Within r²SCAN+rVV10, Hg2GeS4 (I-4) is found to have an average volume per atom of 23.3 A^3/atom.
LiBC4N4 (P-43m) was studied in DFT-PBE, where its magnetic moment per atom equals 0.00 μB/atom.
intermetallic Gd2Ni2Pb (P4/mbm) was studied in DFT-r2SCAN, where its average volume per atom equals 20.7 A^3/atom.
Within DFT-r2SCAN, CsCl-type YbAg is found to have an average volume per atom of 23.7 A^3/atom. As measured, it has a volume of 24.89 Å³/atom (diffraction).
TiGeI6 (R-3) was studied in rev-vdW-DF2, where its average volume per atom equals 38.9 A^3/atom.
Cs2MgF4 (I4/mmm) was studied in DFT-r2SCAN, where its density equals 4.72 g/cc, its E_hull (compound itself excluded from the hull) equals 3 meV atom⁻¹ and its cohesion energy equals 4.28 eV atom⁻¹.
Within DFT-r2SCAN, CaSc2O4 (calcium scandate) (Cmcm) is found to have an average volume per atom of 11.8 A^3/atom. When CaSc2O4 (Pnma) is measured, the volume is 12.20 Å³/atom (diffraction).
samarium magnesium palladium oxide (Sm2MgPdO6) (P2_1/c) was studied in DFT-PBE (remark: 4f moments left out), where its magnetic moment per atom equals 0.00 μB/atom.
manganese niobium sulfide (MnNb2S4) (Cc) was studied in r²SCAN+rVV10, where its maximum local magnetic moment equals 4.14 Bohr magnetons, its Js equals 0.00 T and its energy by which FM order is favored over the best competing order equals -32 meV per magnetic atom.
Within r²SCAN+rVV10, Cs2AgBiCl6 double perovskite (Fm-3m) is found to have a bulk modulus K of 32 GPa.
Within DFT-HSE06, ScSiBO5 (C2/c) is found to have a calculated bandgap energy of 6.08 eV.
Within DFT-r2SCAN, NaCrH3 (Pnma) is found to have a magnetic moment per atom of 0.00 μB/atom.
Within DFT-PBEsol, Cs3Bi2 (P63mc) is found to have a density of 5.62 g/cc.
Within DFT-HSE06, pyrochlore gadolinium titanate is found to have a calculated bandgap energy of 4.47 eV. When Gd2Ti2O7 (Fd-3m) is measured, the band gap is 3.5 eV (cubic pyrochlore).
potassium lithium zinc selenide (KLiZnSe2) (I-4m2) was studied in r²SCAN+rVV10, where its heat of formation equals -1.24 eV atom⁻¹.
Within DFT-HSE06, LiGePS (Pca2_1) is found to have a calculated minimum direct band gap of 3.22 eV.